DFT results

[SevenNet-0 (machine-learned potential)] Au5Mn2Sb (space group I4/mmm) (remark: without LO-TO splitting): highest zone-center phonon = 199 cm-1
[SevenNet-l3i5 (machine-learned potential)] Ta2CoAl3 (space group R-3m) (remark: without LO-TO splitting): highest zone-center phonon = 592 cm-1
[PET-OMAD-S (machine-learned potential)] Y4SnAsS2 (space group P2/m) (remark: without LO-TO splitting): highest zone-center phonon = 276 cm-1
[r²SCAN] CsNa2Cl3 (space group P-3m1) (remark: without LO-TO splitting): highest zone-center phonon = 222 cm-1
[r²SCAN] Co3In2B2 (space group Cmmm) (remark: doubtful; without LO-TO splitting): highest zone-center phonon = 824 cm-1
[PBEsol] ScPd2Al3 (space group P6/mmm) (remark: without LO-TO splitting): highest zone-center phonon = 508 cm-1
[PBEsol] KAu2AsO4 (space group I222) (remark: without LO-TO splitting): highest zone-center phonon = 695 cm-1
[PET-OMat-S (machine-learned potential)] Sc4PtCo2Ga (space group R-3m) (remark: without LO-TO splitting): highest zone-center phonon = 254 cm-1
[PET-OMat-S (machine-learned potential)] LaNi4Ag (space group F-43m) (remark: without LO-TO splitting): highest zone-center phonon = 259 cm-1
[PET-OMat-S (machine-learned potential)] InAl3N2P2 (space group P3m1) (remark: without LO-TO splitting): highest zone-center phonon = 645 cm-1
[SevenNet-l3i5 (machine-learned potential)] InAsO4 (space group P21/c) (remark: without LO-TO splitting): highest zone-center phonon = 711 cm-1
[SevenNet-l3i5 (machine-learned potential)] Cr3Pt (space group Pm-3m) (remark: without LO-TO splitting): highest zone-center phonon = 242 cm-1
[PET-OMat-S (machine-learned potential)] InGa6Sb7 (space group R3m) (remark: without LO-TO splitting): highest zone-center phonon = 212 cm-1
[PET-MAD-S 1.6 (machine-learned potential)] In6BAsP2Sb4 (space group Cm) (remark: without LO-TO splitting): highest zone-center phonon = 609 cm-1
[GFN1-xTB (tight binding)] NbRu7 (space group Fm-3m) (remark: without LO-TO splitting): highest zone-center phonon = 191 cm-1
[PET-OMat-S (machine-learned potential)] BePb3S4 (space group I-42m) (remark: without LO-TO splitting): highest zone-center phonon = 397 cm-1
[PET-MAD-S 1.6 (machine-learned potential)] Mg3Pd4Al2 (space group P-3m1) (remark: without LO-TO splitting): highest zone-center phonon = 325 cm-1
[PBEsol] 4H-ZnS, -1% axial strain in the [0001] direction (remark: without LO-TO splitting): highest zone-center phonon = 341 cm-1 [lab value: unstrained ZnS (F-43m): highest zone-centre phonon = 277 cm⁻¹ (Raman scattering at room temperature)]
[PBEsol] GdFeGe2 (space group Cmcm) (remark: without LO-TO splitting): highest zone-center phonon = 321 cm-1
[r²SCAN] M-carbon (C) (remark: without LO-TO splitting): highest zone-center phonon = 1409 cm-1 [lab value: C (diamond, Fd-3m): highest zone-centre phonon = 1333 cm⁻¹ (single crystal, confocal micro-Raman)]
[SevenNet-0 (machine-learned potential)] W2Mn3Co (space group R-3m) (remark: without LO-TO splitting): highest zone-center phonon = 331 cm-1
[PET-OMat-S (machine-learned potential)] ordered Hf0.5Zr0.5SiC2 (space group P3m1) (remark: without LO-TO splitting): highest zone-center phonon = 834 cm-1
[LDA] In4Bi (space group P-3m1) (remark: without LO-TO splitting): highest zone-center phonon = 119 cm-1
[PET-OMat-S (machine-learned potential)] Co2PtNiSi4 (space group Amm2) (remark: without LO-TO splitting): highest zone-center phonon = 442 cm-1